r2SCAN+rVV10 gives Co (Fm-3m) an elastic stiffness coefficient c12 of 186.4 GPa, an elastic stiffness coefficient c44 of 178.5 GPa and a maximum atom-resolved spin moment of 1.851 Bohr magnetons. In the lab, it shows a C12 of 160 GPa (298 K) and a C44 of 92 GPa (298 K). In the lab, Co (cubic close-packed (fcc), nanocrystalline, Fm-3m) shows an ordered moment of 1.8 μB (film, 21.6 nm, for Co, 300 K, SQUID magnetometry). PBE predicts that nickel (Ni) (Fm-3m) has an elastic stiffness coefficient c12 of 158.1 GPa, an elastic stiffness coefficient c44 of 129.5 GPa, a maximum atom-resolved spin moment of 0.628 Bohr magnetons, a polycrystalline Poisson's ratio ν (Hill average) of 0.294, a longitudinal wave velocity of the polycrystalline aggregate of 5.990 km/s and a transverse elastic wave velocity in the polycrystal of 3.233 km/s. When it is measured, the C12 is 147.3 GPa (single crystal, 293 K, adiabatic), the C44 is 124.2 GPa (single crystal, 298 K), the ordered moment is 0.6 μB (fcc, for Ni, 0 K, neutron diffraction), the Poisson's ratio is 0.31 (fcc), the longitudinal speed of sound is 5480 m/s, or 5.48 km/s (polycrystal, unmagnetized) and the transverse speed of sound is 2.96 km/s (293 K, isotropic solid).